First-principles data

We ran PBE+D3(BJ) on cubic BaB<sub>6</sub> in Pm-3m, #221 ((110)-plane biaxial strain: -2.4%) (remark: without LO-TO splitting) and found that its highest zone-center phonon is 1187 cm-1.
When Al3As2Sb in P3m1 is calculated with PET-MAD-S 1.6 (machine-learned potential), the volume is 25.0 Å³/atom.
We ran PBEsol on TlScS2 in P63/mmc and found that its lowest optical phonon at the zone centre (negative if imaginary) is 35.07 cm⁻¹, its mean electronic relative permittivity is 9.387 and its long-wavelength refractive index (mean over directions) is 3.064.
We ran PBEsol on CuBiS2 in P4/mmm and found that its density of states within about 0.2 eV of the Fermi level is 0.335 states/eV per atom and its mean Fermi velocity is 3.254 10⁵ m/s.
We ran r2SCAN on monoclinic SnSi<sub>7</sub> in Cm, #8 and found that its mean distance from the Sn site to its 4 nearest neighbours is 2.527 Å.
Experimentally, Na6MnTe4 (P63mc) has a = 10.14, c = 7.748 Å. We ran PBEsol on hexagonal Na<sub>6</sub>MnTe<sub>4</sub> in P6<sub>3</sub>mc, #186 (ISPIN = 1) and found that its lattice constant a is 9.917 Å, its lattice constant c is 7.410 Å, its density is 3.701 g/cm³ and its mean distance to the nearest neighbour is 2.855 Å.
When hexagonal Ta<sub>2</sub>VN<sub>3</sub> in P-6, #174 is calculated with TPSS (remark: doubtful: it includes the strain energy of another functional's geometry), the formation energy is -1.09 eV/atom.
When rhombohedral MnZnO<sub>3</sub> in R32, #155 (+3% equibiaxial strain in (0001), other strain components zero) is calculated with r2SCAN, the calculated band gap is 1.82 eV.
When Co3Mn in Pm-3m (-0.5% biaxial strain in the (001) plane) is calculated with MACE-MPA-0 (machine-learned potential), the volume is 11.2 Å³/atom.
We ran PBEsol on hexagonal RhCo in P-6m2, #187 ((0001)-plane biaxial strain: +2%) and found that its magnetic moment is 1.22 μB/atom.
We ran PBE+D3 on tetragonal SnZnO<sub>2</sub> in P4mm, #99 (at p = 2 GPa) and found that its calculated smallest direct gap is 1.128 eV.
We ran PBE on cubic MgTaO<sub>3</sub> in Pm-3m, #221 and found that its density is 6.572 g/cm³, its mean distance to the nearest neighbour is 2.166 Å, its lattice constant a is 4.000 Å and its mean distance from the Mg site to its 12 nearest neighbours is 2.828 Å.
When cubic CsPbF<sub>3</sub> in Pm-3m, #221 (uniaxial strain ∥ [111]: +1%) is calculated with PBE+D3(BJ), the calculated smallest direct gap is 2.803 eV.
When trigonal Hf<sub>2</sub>TiS<sub>3</sub>Se<sub>3</sub> in P3m1, #156 is calculated with PBE+D3(BJ), the lattice constant a is 3.598 Å, the lattice constant c is 17.50 Å, the density is 6.245 g/cm³ and the mean distance to the nearest neighbour is 2.543 Å.
We ran PW91 on rhombohedral CuZnSe<sub>2</sub> in R3m, #160 ((0001)-plane biaxial strain: +2%) and found that its density of states within about 0.2 eV of the Fermi level is 0.531 states/eV per atom and its mean Fermi velocity is 4.251 10⁵ m/s.
When trigonal MoVS<sub>2</sub>Te<sub>2</sub> in P3m1, #156 (uniaxial strain ∥ [1-100]: -0.75%) is calculated with PBE+D3(BJ), the magnetic moment is 0.12 μB/atom.